First-principles data

At the r2SCAN+D3(BJ) level, a sheet of 2H-WSSe in P63mc (4 layers) (remark: doubtful: the gap is so narrow that the bands may be crossed or inverted) shows a theoretical band gap of 0.03 eV. Experiment gives WSSe (P3m1) an optical gap of 1.9 eV (film, 1 layer, 0 K, photoluminescence).

At the PBEsol level, Hf1 O9 Sn1 Sr3 Ti1 in Amm2 shows a volume of 13.0 Å³/atom.

According to PET-MAD-S 1.6 (machine-learned potential), Al4 Cu1 Pt1 in P4/mmm has a formation energy of -0.57 eV/atom.

According to PBE, a sheet of PbBr2 has a lattice constant a of 4.490 Å and a height between the outermost atoms of 3.328 Å.

According to PBE, the (11-20) surface of SnGe2SeTe2 in P3m1 (6.3 Å film) has an electron affinity of 4.21 eV.

At the PBEsol level, a (100) slab of Fe2 Ga1 N1 in P21 (8.1 Å film) shows a mean distance to the nearest neighbour of 1.924 Å, a distance between the film's outermost nuclei of 7.301 Å and a shortest distance between two atoms of 1.794 Å.

At the r²SCAN level, a (0001) slab of C40 vanadium disilicide (6.4 Å film) shows a density of states within about 0.2 eV of the Fermi level of 0.348 states/eV per atom, a spin polarisation near the Fermi level of -11.81 % and a largest spin moment on one atom of 1.403 μB.

At the PBE level, a (100) slab of Ge1 Pt2 Si1 in Pmma (9.9 Å film) shows a density of states within about 0.2 eV of the Fermi level of 0.186 states/eV per atom.

At the PBEsol level, a (001) slab of tantalum(V) nitride in Cmcm (5.1 Å film) shows a theoretical band gap of 0.75 eV.

According to r²SCAN, a (110) slab of body-centered cubic niobium (7.0 Å film) has a density of states within about 0.2 eV of the Fermi level of 1.308 states/eV per atom.

According to PET-OMAD-S (machine-learned potential), a (11-20) slab of Cs1 F2 Rb1 in R-3m (4.2 Å film) has a surface energy of 0.23 J/m2.

According to PBE, the (110) surface of rock-salt BaO in Fm-3m (6.0 Å film) has an ionization potential of 2.48 eV. When BaO (Fm-3m) is measured, the ionisation energy is 5 eV (photoemission threshold).

At the r²SCAN level, a lead atom occupying an aluminum lattice site in Ag1 Al1 Li2 in F-43m (1 in 8) shows a density of states within about 0.4 eV of the Fermi level of 0.309 states/eV per atom.

At the PET-OMat-S (machine-learned potential) level, MoC in P63/mmc shows a volume of 10.5 Å³/atom.

At the PBE+D3(BJ) level, Hf1 S2 Se2 Ti1 in Pm shows a lattice constant a of 5.853 Å, a lattice constant b of 3.548 Å and a lattice constant c of 6.144 Å.

At the PBE level, a neutral nickel-site vacancy (next to 2 Fe, 8 Ni and 2 Os) in Fe1 Ni6 Os1 in C2/m (32-atom cell) shows a density of states within about 0.4 eV of the Fermi level of 1.243 states/eV per atom, a spin polarisation near the Fermi level of -14.50 %, a net spin moment of the cell of 19.21 μB and a largest spin moment on one atom of 2.973 μB.